First-principles data

* Ti₂PbSrO₆ in P4/mmm, no. 123, (001) biaxial strain, ε = -2%: r2SCAN meta-GGA (remark: doubtful) electron band mass 0.65 m₀
* Fe₂In₄O₉ in Pbam, no. 55: r2SCAN meta-GGA net magnetic moment μ 0.00 Bohr magnetons per atom
* SnTi₂Pb₃O₉ in Pm, no. 6, [010] axis strained uniaxially by +0.8%: DFT (PBE) elastic strain energy 0.316 meV per atom, σ (uniaxial, tension positive) 0.864 GPa
* YP in Fm3̄m, no. 225: DFT (PBE) density of states N(E) averaged over approximately E_F ± 0.2 eV 0.105 states/eV per atom, isotropic shear modulus μ (Hill approximation) 59.37 GPa, aggregate Young's modulus Y (VRH) 144.7 GPa, c11 200.1 GPa, c12 28.34 GPa, c44 46.19 GPa
* VWO5 in I4mm, on the lattice of HfWO5: DFT (PBEsol) ⟨d_NN⟩ 1.906 Å, average nearest-neighbor distance at the 5-coordinate V site 1.940 Å
* YLuO₃ in P3m1, no. 156, [112̄0] axis strained uniaxially by -1%: mBJ theoretical min. direct gap 6.447 eV
* GeSi2N4 in Imma: PET-MAD-S 1.6+D3(BJ) (machine-learned potential) V/N 8.7 A^3/atom
* ZrNb3N4 in R-3m, at 4 GPa: DFT (PBE) lattice constant a 3.147 Å, unit-cell edge length c 30.64 Å, mass density 8.075 g/cm^3, ⟨d_NN⟩ 2.211 Å, minimum first-shell coordination distance d_min of Nb 2.196 Å, longest Nb–X distance (X = first-shell neighbor) 2.217 Å
* cubic perovskite PbCsBr₃, [110], [001] shear strain component = +3.6%: HSE06@PBE theoretical band gap E_g 1.89 eV
* Se in Pm3̄m, no. 221, (001) biaxial strain, ε = +1.2%: PBE+SOC V/N 24.2 A^3/atom [measured: unstrained Se (P21/c): volume = 30.28 Å³/atom (diffraction)]
* In₂TeSe in R3m, no. 160, under 8 GPa pressure: PBE+D3(BJ) m_h* (harmonic average over directions) 0.300 m₀
* Sc3Ga2AlN6 in Cm, +0.8% biaxial strain in the (100) plane: r2SCAN meta-GGA m_h* (harmonic average over directions) 0.845 m₀
* TaSbS₅ in I4mm, no. 107: DFT (PBE) formation energy per atom -0.21 eV per atom
* CuNi in I4₁/amd, no. 141: r2SCAN meta-GGA N(E_F) 0.949 states/eV per atom, ⟨v_F⟩ 2.031 10⁵ m/s
* LuYTa2O8 in C2, on the lattice of ScYTa2O8: MACE-MPA-0 (machine-learned potential) (remark: without LO-TO splitting) ω_max(Γ) 804 cm⁻¹
* ZnLaSbS in P4/nmm, no. 129, (100) biaxial strain, ε = -3%: DFT (PBE) V/N 25.1 A^3/atom